Computed values

crystal, symmetry, case, theory, remark, result, observed
Lu3Ni2Au, P4/mmm, -, DFT (PBEsol), -, minimum optical phonon frequency ω_min at the Γ point (imaginary modes negative) 49.37 1/cm, -
C₃Si₂Ti, No. 25, -, DFT (r2SCAN), -, minimum optical phonon frequency ω_min at the Γ point (imaginary modes negative) 140.2 1/cm; average κ_L at 300 K 97.10 W/(m K); Tr(κ_L)/3 at 300 K with zero isotopic mass variance 106.9 W/(m K), -
MgSSe₄Zn₄, No. 119, -, PET-OMAD-S+D3(BJ) (machine-learned potential), -, minimum optical phonon frequency ω_min at the Γ point (imaginary modes negative) 43.47 1/cm, -
cubic cesium silver indium chloride, -, -, PBEsol+D4, -, minimum optical phonon frequency ω_min at the Γ point (imaginary modes negative) 33.81 1/cm, -
Ag₄PdPt, No. 47, -, DFT (r2SCAN), -, minimum optical phonon frequency ω_min at the Γ point (imaginary modes negative) 47.90 1/cm, -
Ag₂Al₂Mg, No. 12, 3 GPa, EAM (force field), doubtful: it relaxed to a cell whose proportions differ from the given one's by over 8%, minimum optical phonon frequency ω_min at the Γ point (imaginary modes negative) 32.79 1/cm, -
wurtzite indium arsenide, No. 186, "biaxial ε_∥ = -1.5%, (0001) plane", DFT (r2SCAN), -, minimum optical phonon frequency ω_min at the Γ point (imaginary modes negative) 41.11 1/cm; average κ_L at 300 K 26.79 W/(m K); κ_L perpendicular to c at 300 K 26.10 W/(m K); lattice thermal conductivity in the c direction at 300 K 28.16 W/(m K); Tr(κ_L)/3 at 300 K with zero isotopic mass variance 26.84 W/(m K), "InAs (P63mc): thermal conductivity 14 W/(m K) (nanostructure, 70 nm, along c, 295 K, 3-omega on suspended single nanowires)"
zinc-blende boron phosphide, -, under uniaxial strain of -2.4% in the [001] direction, DFT (r2SCAN), -, minimum optical phonon frequency ω_min at the Γ point (imaginary modes negative) 829.4 1/cm, -
SrO₂ (strontium peroxide), No. 63, "biaxial ε_∥ = +2%, (001) plane", r2SCAN+D3(BJ), -, minimum optical phonon frequency ω_min at the Γ point (imaginary modes negative) 90.71 1/cm; mean clamped-ion dielectric constant 2.635; n_∞ (orientational average) 1.623, -
AuCdNi₂, No. 123, under uniaxial strain of +0.5% in the [100] direction, PET-MAD-S 1.6 (machine-learned potential), -, minimum optical phonon frequency ω_min at the Γ point (imaginary modes negative) 90.12 1/cm, -
Po₂SSeZn₄, No. 82, under uniaxial strain of +2% in the [110] direction, PET-MAD-S 1.6 (machine-learned potential), -, minimum optical phonon frequency ω_min at the Γ point (imaginary modes negative) 53.03 1/cm, -
Hg2Br3I, Cm, at 0.5 GPa, SevenNet-l3i5+D3(BJ) (machine-learned potential), -, minimum optical phonon frequency ω_min at the Γ point (imaginary modes negative) 15.18 1/cm, -
AsBiCaO₆Sr, No. 146, -, DFT (PBEsol), -, minimum optical phonon frequency ω_min at the Γ point (imaginary modes negative) 115.2 1/cm, -
Cd₃MgS₂Te₂, No. 160, -, DFT (r2SCAN), -, minimum optical phonon frequency ω_min at the Γ point (imaginary modes negative) 24.29 1/cm; κ_L perpendicular to c at 300 K 4.362 W/(m K), -
SrRh2As2, I4/mmm, +3.6% uniaxial strain along [001], hybrid DFT (HSE06), -, minimum optical phonon frequency ω_min at the Γ point (imaginary modes negative) 88.89 1/cm, -
CaF2-type nickel disilicide, -, "+6.75% shear, axes [110] and [001]", HISS, -, minimum optical phonon frequency ω_min at the Γ point (imaginary modes negative) 294.6 1/cm, -
BGa₃In₂N₆, No. 25, -, DFT (PBEsol), -, minimum optical phonon frequency ω_min at the Γ point (imaginary modes negative) -244.5 1/cm, -
S₃TeVZr, No. 156, -, rVV10, -, minimum optical phonon frequency ω_min at the Γ point (imaginary modes negative) -120.1 1/cm, -
Ge₂Mo₂NbZr, No. 99, -, PET-OMAD-S (machine-learned potential), -, minimum optical phonon frequency ω_min at the Γ point (imaginary modes negative) 89.22 1/cm, -
O₅SeTi₆, No. 189, +2% biaxial (101̄0) strain at constant perpendicular cell length, GFN1-xTB (tight binding), -, minimum optical phonon frequency ω_min at the Γ point (imaginary modes negative) -146.9 1/cm, -
F₆Li₂MoNa, No. 148, under uniaxial strain of -1.5% in the [0001] direction, MACE-MPA-0 (machine-learned potential), -, minimum optical phonon frequency ω_min at the Γ point (imaginary modes negative) 108.3 1/cm, -
Al₆As₄GaP₃, No. 160, -, DFT (PBEsol), -, minimum optical phonon frequency ω_min at the Γ point (imaginary modes negative) 42.09 1/cm, -
Ba2CrSbO6, Fm-3m, -, PET-OMat-S (machine-learned potential), -, minimum optical phonon frequency ω_min at the Γ point (imaginary modes negative) 123.4 1/cm, -
Sc2GeTe, R3m, -, DFT (PBEsol), -, minimum optical phonon frequency ω_min at the Γ point (imaginary modes negative) 115.5 1/cm; basal-plane ρ_e-ph at 300 K 34.67 μΩ·cm; phonon contribution to the c-axis resistivity at 300 K 28.84 μΩ·cm; electron-phonon coupling strength λ 0.173; 300 K electron mean free path 12.51 nm, -
AsInS₃, No. 12, cell parameters taken from InSbS₃, HSE06+D3(BJ), -, minimum optical phonon frequency ω_min at the Γ point (imaginary modes negative) -164.4 1/cm, -
KRbTe, No. 129, -, PBEsol+D3, -, minimum optical phonon frequency ω_min at the Γ point (imaginary modes negative) 42.15 1/cm, -
AgNaRb₂Se₄Ti, No. 21, -, DFT (PBEsol), -, minimum optical phonon frequency ω_min at the Γ point (imaginary modes negative) 15.10 1/cm; mean clamped-ion dielectric constant 4.711; n_∞ (orientational average) 2.171, -
Ge₃Si₇, No. 160, -, Tersoff (force field), -, minimum optical phonon frequency ω_min at the Γ point (imaginary modes negative) 70.41 1/cm, -
AgGaTe₂ (silver gallium telluride), No. 160, cell parameters taken from AgInTe₂, hybrid DFT (HSE06), -, minimum optical phonon frequency ω_min at the Γ point (imaginary modes negative) 37.10 1/cm, -
MgO₈S₂Sr, No. 148, "biaxial ε_∥ = +1.5%, (0001) plane", MACE-MPA-0 (machine-learned potential), -, minimum optical phonon frequency ω_min at the Γ point (imaginary modes negative) 28.76 1/cm, -
Al₄As₂PSb, No. 111, under uniaxial strain of -1.2% in the [110] direction, DFT (PBEsol), -, minimum optical phonon frequency ω_min at the Γ point (imaginary modes negative) 78.40 1/cm; average κ_L at 300 K 32.87 W/(m K); κ_L perpendicular to c at 300 K 32.34 W/(m K); lattice thermal conductivity in the c direction at 300 K 33.94 W/(m K); Tr(κ_L)/3 at 300 K with zero isotopic mass variance 33.40 W/(m K), -
AgAu₃Zn₂, No. 123, -, DFT (PBEsol), -, minimum optical phonon frequency ω_min at the Γ point (imaginary modes negative) 53.95 1/cm, -